rock-salt rubidium iodide, under 1.5 GPa pressure by r2SCAN => T$_{m}$ 1057 K [measured: RbI (cubic, Fm-3m) at ambient pressure: melting point 929 K]
Ga$_{3}$InO$_{6}$ (Cm), under 7.5 GPa pressure by PBE => average volume per atom 11 Å3/atom
indium (Pm$\bar{3}$m) by PBEsol => mass density 6.978 g/cm^3, average nearest-neighbor distance 3.012 Å, lattice constant a 3.012 Å, average In-site bond length (6 nearest neighbors) 3.012 Å [measured: In (face-centred tetragonal, I4/mmm): density 7.3 g/cm³ (293.2 K)]
sarcopside-type Ni$_{3}$P$_{2}$O$_{8}$ by LAK => net magnetization 0.5 μB per atom
GaP (Fmm2) by rev-vdW-DF2 (remark: without LO-TO splitting) => top zone-centre optical mode 427 cm-1 [measured: GaP (F-43m): highest zone-centre phonon 364.2 cm⁻¹ (far-infrared ellipsometry)]
Hf$_{2}$TiGeO$_{8}$ (P2), uniaxially strained by -1.5% along [001] by r2SCAN => total energy per atom referenced to zero strain 1.258 meV per atom, applied uniaxial stress (σ > 0 for tension) -1.837 GPa
In$_{2}$PAs (P$\bar{4}$m2), +2.25% equibiaxial strain in (001), other strain components zero by LDA => total energy per atom referenced to zero strain 10.93 meV per atom, mean in-plane normal stress in the tension-positive convention 2.853 GPa
MgZnTe$_{2}$ (R3m) by PBE+D3(BJ) => calculated band gap E$_{g}$ 1.4 eV
GeSiC$_{2}$ (P$\bar{4}$m2) by PBE => average volume per atom 11 Å3/atom
Ge$_{4}$SSe$_{3}$ (P2$_{1}$), uniaxially strained by -2.4% along [010] by rev-vdW-DF2 => total energy per atom referenced to zero strain 0.968 meV per atom, applied uniaxial stress (σ > 0 for tension) -0.536 GPa
MoSn$_{2}$ (P6$_{2}$22) by PBE => formation energy 0.2 eV/atom
SrTaNb2O6 (Amm2), +1.6% uniaxial strain along [001] by LDA => lattice constant a 2.892 Å, b lattice parameter 11.57 Å, lattice constant c 7.411 Å, mass density 7.371 g/cm^3, average nearest-neighbor distance 2.029 Å, shortest bond length from Nb to its first coordination sphere 1.913 Å
HfTi3Si4 (Pm), -4.5% uniaxial strain along [100] by PET-OMat-S (machine-learned potential) => average volume per atom 15 Å3/atom
YZn (Pm$\bar{3}$m), at the lattice parameters of LaZn by PBEsol => density of electronic states g(E) within roughly 0.2 eV on either side of the Fermi level 1.139 states/eV per atom, G$_{VRH}$ 27.16 GPa, VRH-averaged elastic modulus E 65.23 GPa, elastic modulus C$_{11}$ 65.41 GPa, elastic modulus C$_{12}$ 21.83 GPa, elastic modulus C$_{44}$ 31.46 GPa [measured: unstrained YZn (Pm-3m): C11 99.7 GPa (single crystal, single-crystal measurement), C12 46.5 GPa (single crystal, single-crystal measurement), C44 47.3 GPa (single crystal, single-crystal measurement)]
Na$_{2}$Mn$_{2}$AsSb (P4mm), uniaxially strained by +2.4% along [110] by TPSS => net magnetization 0.0 μB per atom
Bi$_{3}$AsSe$_{3}$Te$_{3}$ (R3m) by r²SCAN+D4 (remark: doubtful: it includes the strain energy of another functional's geometry) => formation energy -0.3 eV/atom
Al$_{3}$PAs$_{2}$ (P3m1) by PBEsol (remark: without LO-TO splitting) => top zone-centre optical mode 426 cm-1
Ti$_{4}$WC$_{5}$ (R$\bar{3}$m) by PBEsol (remark: doubtful: it includes the strain energy of another functional's geometry) => formation energy -0.8 eV/atom
CoZnSi$_{2}$As$_{2}$ (R3m) by PBEsol => average volume per atom 16 Å3/atom
Y$_{2}$InGa$_{3}$N$_{6}$ (P31m) by PBEsol => calculated band gap E$_{g}$ 0.9 eV
Co2GeSi (P21), +3% shear strain between [001] and [010] by PBE => total energy per atom referenced to zero strain 3.336 meV per atom, shearing stress 3.039 GPa
NbTaS$_{2}$Se$_{2}$ (P3m1), (0001) in-plane biaxial strain of -1.5% by PBE+D3(BJ) => (0001) out-of-plane strain 0.528 %
PdNi9Al2 (P4/mmm), -3% biaxial strain in the (001) plane, other dimensions held by WC => density of electronic states g(E) within roughly 0.4 eV on either side of the Fermi level 1.100 states/eV per atom, spin polarisation in the vicinity of the Fermi level -27.10 %, maximum atom-resolved spin moment 0.398 Bohr magnetons
Ge$_{5}$Si$_{3}$ (Cm), uniaxially strained by +4.5% along [100] by GFN1-xTB (tight binding) => total energy per atom referenced to zero strain 15.52 meV per atom, applied uniaxial stress (σ > 0 for tension) 4.585 GPa